According to r²SCAN, hexagonal Ir2Cu in P-6m2, no. 187 has a mean atomic volume of 14 Å3/atom.
At the r2SCAN+rVV10 level, KMn4AsSe3 in Amm2 shows a calculated direct gap Eg^dir of 1.28 eV.
According to r2SCAN+U, tetragonal MnCrAsO6 in P-42_1m, no. 113 has a total magnetic moment per atom of 0.0 μ_B/atom.
At the r2SCAN+U+rVV10 level, Ba4Sr3V2O11 in I4/mmm shows a density of 5.75 g/cm³, an E_hull (compound itself excluded from the hull) of 55 meV per atom and a density of states at the Fermi level of 0.13 per eV per atom.
At the r²SCAN level, cubic LiMn3C in Pm-3m, no. 221 shows a bulk elastic modulus of 87 GPa.
According to r2SCANh, monoclinic InHf2NbO8 in P2, no. 3 has a calculated direct gap Eg^dir of 4.59 eV, a density of 7.92 g/cm³ and an E_hull (compound itself excluded from the hull) of 40 meV per atom.
According to GGA-PBE, orthorhombic Ce3B2N4 in Immm, no. 71 has a total magnetic moment per atom of 0.0 μ_B/atom.
At the r²SCAN level, cubic MgFeCo2 in Fm-3m, no. 225 shows a maximum magnetic moment on an individual atom of 2.91 μ_B, a volume magnetization μ0M of 1.28 T, an unsigned degree of spin polarisation at EF of 64 % and an energy of the lowest non-ferromagnetic order relative to the ferromagnetic state of 103 meV per magnetic atom.
According to r²SCAN, orthorhombic CaCo2N2 in Immm, no. 71 has a bulk elastic modulus of 143 GPa.
According to GGA-PBE, monoclinic Ag2TeS3 in Cc, no. 9 has a mean atomic volume of 25 Å3/atom. As measured, Ag2TeS3 (Cc) has a volume of 22.90 Å³/atom (diffraction).
At the DD-r2SCANH with spin-orbit coupling level, tetragonal Cu2CdI4 in I-42m, no. 121 shows a calculated bandgap of 3.0 eV.
At the r²SCAN level, tetragonal Co2OsPd2 in P4/mmm, no. 123 shows an enthalpy of formation of 0.1 eV atom⁻¹.
According to DD-r2SCANH, chalcopyrite MgSiP2 in I-42d has a calculated bandgap of 2.2 eV. Experimentally, it has a band gap of 2.03 eV (chalcopyrite, 298 K, pseudodirect, E perpendicular to c, photoconductivity).
According to r2SCAN+rVV10, GdOBr in R-3m has a mean atomic volume of 21 Å3/atom.
At the r2SCAN+rVV10 level, orthorhombic TlCdF3 (thallium cadmium fluoride) in Pnma, no. 62 shows a calculated bandgap of 3.0 eV.
According to r²SCAN, monoclinic CeYNp2O6 in Pm, no. 6 has a mean atomic volume of 15 Å3/atom.
According to r2SCAN0, cubic perovskite cesium magnesium fluoride has a mean atomic volume of 14 Å3/atom.
At the r²SCAN level, rhombohedral U5C2PS2 in R3m, no. 160 (remark: the magnetic order is undecided) shows a maximum magnetic moment on an individual atom of 2.13 μ_B, a volume magnetization μ0M of 0.15 T, an unsigned degree of spin polarisation at EF of 22 % and an energy of the lowest non-ferromagnetic order relative to the ferromagnetic state of -11 meV per magnetic atom.
According to r²SCAN, orthorhombic ScNiB4 in Cmmm, no. 65 has a modulus of elasticity in shear of 156 GPa and a Young's modulus (Y) of 379 GPa.
According to r2SCAN+rVV10, orthorhombic PdRuF7 in Cccm, no. 66 has a density of 4.08 g/cm³, an E_hull (compound itself excluded from the hull) of 78 meV per atom and a cohesive energy per atom of 3.62 eV atom⁻¹.
According to r²SCAN, MoGaB in Cmmm has a total magnetic moment per atom of 0.0 μ_B/atom.
At the GGA-PBE level, tetragonal NaGaTe2 in I4/mcm, no. 140 shows a calculated direct gap Eg^dir of 0.31 eV.
At the r2SCAN+rVV10 level, CdI2-type hafnium diselenide shows a mean atomic volume of 25 Å3/atom.
According to r2SCAN+D4, rhombohedral BiBO3 (bismuth orthoborate) in R-3c, no. 167 has an enthalpy of formation of -2.0 eV atom⁻¹.